1. Sr2CuTeO6 in Fm-3m: GGA-PBE lowest optical phonon at the zone centre (negative if imaginary) -139.6 cm⁻¹
2. SrAl2Te4 in I422, #97, keeping the BaAl2Te4 lattice: rev-vdW-DF2 lowest optical phonon at the zone centre (negative if imaginary) 29.47 cm⁻¹
3. ordered Si0.5Ge0.25Sn0.25 in P-4m2, #115, under biaxial strain of -1.2% in the (001) plane: GFN1-xTB (tight binding) lowest optical phonon at the zone centre (negative if imaginary) 36.30 cm⁻¹
4. In7P6As in R3m, #160: PET-OMat-S (machine-learned potential) lowest optical phonon at the zone centre (negative if imaginary) 28.52 cm⁻¹
5. ferruccite (NaBF4) in Cmcm, #63, +3.6% [010]/[001] shear strain: GGA-PBEsol lowest optical phonon at the zone centre (negative if imaginary) 41.03 cm⁻¹, mean electronic relative permittivity 1.781, long-wavelength refractive index (mean over directions) 1.335; vs experimental value: unstrained NaBF4 (Cmcm): refractive index 1.3068 (at 589 nm, greatest principal value, optical mineralogy)
6. CoCl2, 2D sheet, in-plane εxx = εyy = +3.6%: r²SCAN lowest optical phonon at the zone centre (negative if imaginary) 154.2 cm⁻¹
7. hcp Al, under biaxial strain of +1% in the (0001) plane: r²SCAN lowest optical phonon at the zone centre (negative if imaginary) 162.5 cm⁻¹
8. Ti2VWSi8 in C222, #21: PET-MAD-S 1.6 (machine-learned potential) lowest optical phonon at the zone centre (negative if imaginary) 158.7 cm⁻¹
9. Na2AuP in Cmcm, #63, +1% uniaxial strain parallel to [001]: GGA-PBE lowest optical phonon at the zone centre (negative if imaginary) 19.03 cm⁻¹
10. SnPbSi2O8 in Imm2, #44: MACE-MPA-0+D3(BJ) (machine-learned potential) lowest optical phonon at the zone centre (negative if imaginary) -217.7 cm⁻¹
11. MoRu in P-6m2, #187: r²SCAN lowest optical phonon at the zone centre (negative if imaginary) 126.8 cm⁻¹
12. PtSe2, 2D sheet, in-plane εxx = εyy = +3%: PET-MAD-S 1.6 (machine-learned potential) lowest optical phonon at the zone centre (negative if imaginary) 159.8 cm⁻¹
13. Cs3AgO in P63/mmc: GGA-PBEsol lowest optical phonon at the zone centre (negative if imaginary) 21.80 cm⁻¹, mean electronic relative permittivity 5.446, long-wavelength refractive index (mean over directions) 2.334
14. WSSe, 2D sheet, in-plane εxx = εyy = -0.75%: GGA-PBE lowest optical phonon at the zone centre (negative if imaginary) 189.6 cm⁻¹
15. YSc3Ga3N7 in R3m, #160: PET-OMAD-S (machine-learned potential) lowest optical phonon at the zone centre (negative if imaginary) -102.5 cm⁻¹
16. TaSe2, 2D sheet, keeping the TaS2 lattice: PET-OMat-S (machine-learned potential) lowest optical phonon at the zone centre (negative if imaginary) 141.6 cm⁻¹
17. Zr3NbO8 in Pmm2, #25: SevenNet-0 (machine-learned potential) lowest optical phonon at the zone centre (negative if imaginary) 92.07 cm⁻¹
18. ordered Ga0.5In0.5As0.5Sb0.5 in R3m, #160: SevenNet-0 (machine-learned potential) lowest optical phonon at the zone centre (negative if imaginary) 50.76 cm⁻¹
19. IrCo3Si4 in Pm: MACE-MPA-0 (machine-learned potential) lowest optical phonon at the zone centre (negative if imaginary) 115.0 cm⁻¹
20. AuGaPAs in R3m: PET-MAD-S 1.6 (machine-learned potential) lowest optical phonon at the zone centre (negative if imaginary) 63.07 cm⁻¹
21. CdSnS3 in R32: SevenNet-0 (machine-learned potential) lowest optical phonon at the zone centre (negative if imaginary) 35.35 cm⁻¹
22. ferroelectric LiNbO3 in R3c, at 6 GPa: GGA-PBE lowest optical phonon at the zone centre (negative if imaginary) 156.7 cm⁻¹
23. ZnAl2Se4, 2D sheet, keeping the ZnAl2S4 lattice: GGA-PBEsol lowest optical phonon at the zone centre (negative if imaginary) 27.41 cm⁻¹
24. Al2NP in P3m1, #156, under biaxial strain of +2.4% in the (10-10) plane: GGA-PBEsol lowest optical phonon at the zone centre (negative if imaginary) 144.4 cm⁻¹
25. In4N3P in P-43m, #215: PET-OMAD-S (machine-learned potential) lowest optical phonon at the zone centre (negative if imaginary) 88.23 cm⁻¹
26. SnSeTe, sheet: LDA lowest optical phonon at the zone centre (negative if imaginary) 39.05 cm⁻¹
27. In2GaAlN4 in P21, +3% shear strain between [100] and [010]: GGA-PBEsol lowest optical phonon at the zone centre (negative if imaginary) 97.57 cm⁻¹
28. ZnCdO2 in P4/mmm, +1.2% biaxial strain in the (100) plane: r²SCAN lowest optical phonon at the zone centre (negative if imaginary) -126.8 cm⁻¹
29. WTeO6 in P4/mmm, #123: GGA-PBEsol lowest optical phonon at the zone centre (negative if imaginary) -119.1 cm⁻¹
30. ReSSe, 2D sheet, keeping the WSSe lattice: SevenNet-0 (machine-learned potential) lowest optical phonon at the zone centre (negative if imaginary) 162.1 cm⁻¹
31. CoFe7B4 in Cmm2, #35: PET-OMat-S (machine-learned potential) lowest optical phonon at the zone centre (negative if imaginary) 112.7 cm⁻¹
32. NaHTeO4 in P21/c, #14: MACE-MPA-0+D3(BJ) (machine-learned potential) lowest optical phonon at the zone centre (negative if imaginary) 40.20 cm⁻¹